DFT results

Au5Sb in R32, Sb-site Bi (Bi_Sb), on 1 of 4 sublattice sites by PET-OMAD-S (machine-learned potential) -> ΔE_sub 0.08 eV
RhTe2(1 0 0) surface in Pnnm, 5.4 Å thin film by PBEsol -> work function φ 4.71 eV
Ni2CuSn(1 0 0) surface in Ama2, 8.5 Å thin film by PBEsol -> surface energy σ 1.42 J m-2
BeGeAs2 in P3m1, (11-20) surface, 9.5 Å film by PBE -> EA 4.61 eV
PtCuAl4 in P4/mmm, neutral Pt self-interstitial (Pt_i), simulation box of 24 atoms by PBE -> DOS near EF (about ±0.4 eV) 0.330 states/eV per atom
CsCdI2Br in P4/mmm by r2SCAN (remark: doubtful: the cell and its end members may not have kept one structure) -> ΔH_mix relative to CsCdBr3 (Pm-3m) and CsCdI3 (Pm-3m) 6.915 meV/atom
zincblende ZnS in F-43m by Stillinger-Weber (force field) -> average volume per atom 19.7 Å³/atom [experimental value: volume = 19.78 Å³/atom (diffraction)]
Cu2ZnSnS4 in I-4, Sn-site Ge (Ge_Sn), on 1 of 4 sublattice sites by PBE -> ΔE_sub 0.10 eV